Computed values

## lutetium tantalate [Cmmm]
GGA-PBEsol results
polycrystalline shear modulus in the Voigt-Reuss-Hill approximation: 87.72 GPa
VRH-averaged elastic modulus E: 228.9 GPa
VRH Poisson's ratio: 0.304
longitudinal wave speed cL in a polycrystal: 5.853 km/s
shear sound speed (polycrystalline): 3.103 km/s

## InAlO3 [R-3c]
PW91 results
CBM effective mass: 0.29 m0

## MgAl2S2Se2 [R-3m]
MACE-MPA-0+D3(BJ) (machine-learned potential) results
second-order elastic constant C44: 16.96 GPa
VRH Poisson's ratio: 0.294

## wurtzite GaP [P63mc]
GGA-PBE results
mass per unit volume: 4.008 g/cc
mean nearest-neighbour distance: 2.381 Å
a-axis lattice constant: 3.882 Å
unit-cell parameter c: 6.395 Å
mean bond length between the P site and its 4 nearest neighbours: 2.384 Å
experiment: GaP (P63mc): a = 3.842, c = 6.335 Å (nanostructure, synchrotron X-ray diffraction); GaP (zincblende, F-43m): density 4.129 g/cm³

## RuFe3Sn4 [R3]
PET-OMat-S (machine-learned potential) results
lowest q = 0 optical phonon frequency ν_opt (minus sign if imaginary): 68.05 cm⁻¹

## GeZr2O6 [Immm]
LDA results
remark: without LO-TO splitting
ω_max(Γ): 671 cm⁻¹

## 3R-molybdenum disulfide, under 1 GPa pressure
PBE0@PBE results
computed VBM–CBM gap: 1.80 eV

## CoPt4Ni3Si8 [Pm], under uniaxial strain of +2.4% in the [001] direction
PET-OMat-S (machine-learned potential) results
volume: 13.8 Å^3/atom

## Al2BN3, 2D sheet, biaxially strained in plane by +1%
PBE+D3 results
ionisation energy: 5.36 eV

## Y3AlN4 [R-3m]
GGA-PBEsol results
K0: 182 GPa

## rhombohedral BiAlO3, under +5.4% shear between [0001] and [1-100]
GGA-PBE results
CBM effective mass: 0.39 m0

## Hg3SeTe2 [Imm2]
Stillinger-Weber (force field) results
polycrystalline shear modulus in the Voigt-Reuss-Hill approximation: 15.58 GPa
VRH-averaged elastic modulus E: 41.91 GPa
VRH Poisson's ratio: 0.345
longitudinal wave speed cL in a polycrystal: 2.841 km/s
shear sound speed (polycrystalline): 1.382 km/s
Debye temperature from elastic wave velocities: 146.0 K

## ordered AgCl0.8Br0.2 [I4/mmm]
PET-OMat-S (machine-learned potential) results
polycrystalline shear modulus in the Voigt-Reuss-Hill approximation: 7.98 GPa
VRH-averaged elastic modulus E: 22.48 GPa
second-order elastic constant C11: 50.18 GPa
second-order elastic constant C12: 34.43 GPa
second-order elastic constant C13: 36.25 GPa
second-order elastic constant C33: 55.22 GPa

## niobium dioxide [I4_1/amd]
r²SCAN results
volume: 11.8 Å^3/atom
experiment: NbO2 (I41/a): volume 11.59 Å³/atom (diffraction)

## InGe2SbS5, 2D sheet
r²SCAN results
remark: doubtful
ionisation energy: 6.18 eV

## La2RuAlO6 [P4/mmm], under 6 GPa pressure
GGA-PBEsol results
mean density of states in a window of roughly ±0.2 eV centred on EF: 0.341 states/eV per atom
spin polarization near the Fermi level: -5.13 %
largest local spin magnetic moment μ_spin: 0.115 μB

## Ta2NbN3 [P-6]
GGA-PBEsol results
lowest q = 0 optical phonon frequency ν_opt (minus sign if imaginary): 150.6 cm⁻¹

## CoAg2Cu [P-6m2], +1% biaxial strain in (0001), no Poisson relaxation
r²SCAN results
net spin moment: 0.51 μB/atom

## In4GaAl2Sb7 [R3m]
MACE-MPA-0 (machine-learned potential) results
volume: 33.4 Å^3/atom

## ZrNi [P-6m2], under 7.5 GPa pressure
PET-MAD-S 1.6 (machine-learned potential) results
volume: 17.0 Å^3/atom
experiment: ZrNi (Cmcm) at ambient pressure: volume 16.65 Å³/atom (diffraction)

## titanium orthosilicate [P-6m2], under uniaxial strain of +2% in the [1-100] direction
LDA results
strain-induced change in total energy: 2.026 meV per atom
uniaxial stress σ (positive in tension): 1.613 GPa

## In2GaAlS6 [R3], R3 ordered phase, 12% dissimilar pairs
PW91 results
remark: doubtful: it includes the strain energy of another functional's geometry
energy difference ΔE with respect to the R3 arrangement having 75% dissimilar-atom pairs: 0.510 meV per atom

## barium zirconium sulfide [P3m1]
GGA-PBEsol results
formation energy: -1.64 eV/atom

## Ir2PtNiGe4 [Pm]
GGA-PBE results
volume: 15.7 Å^3/atom